DFT results

| Crystal | Space group | System | Functional | Remark | Result | measured |
|---|---|---|---|---|---|---|
| NbSi2C3 | P3m1 | in the unit cell of TiSi2C3 | PBE | doubtful: the average over energy may be far from the value at the Fermi level itself, and can even change the other way | near-Fermi-level density of states (DOS, window half-width ≈ 0.4 eV) 0.279 states/eV per atom | - |
| Ga3As2Sb | P3m1 | - | PET-MAD-S 1.6 (machine-learned potential) | - | atomic volume 24.8 A^3/atom | - |
| strontium calcium copper sulfide (SrCaCu2S4) | P4/mmm | - | PBE | - | atomic volume 21.3 A^3/atom | - |
| ZrSiO4 | Cmmm | - | PBEsol | - | calculated bandgap energy 1.39 eV | ZrSiO4 (I41/amd): band gap 7.1 eV (estimate from synchrotron-excited luminescence spectra) |
| cerium oxide (CeO2) | P4_2/mnm | - | PBE | doubtful: it includes the strain energy of another functional's geometry | energy relative to the fluorite phase 122.3 meV atom⁻¹ | - |
| zinc-blende AlAs | F-43m | - | PBEsol+D3 | - | calculated bandgap energy 1.47 eV | band gap 2.15 eV (zincblende, 300 K, indirect) |
| Ta6BSi2 | P-62m | - | SevenNet-l3i5 (machine-learned potential) | - | bulk modulus B0 213 GPa | - |
| SnHgSeTe | Pm | -1.6% biaxial strain parallel to (100) | rVV10 | - | distance from tellurium to the furthest atom in its first coordination sphere 3.296 Å; lattice strain perpendicular to the (100) planes 2.031 % | - |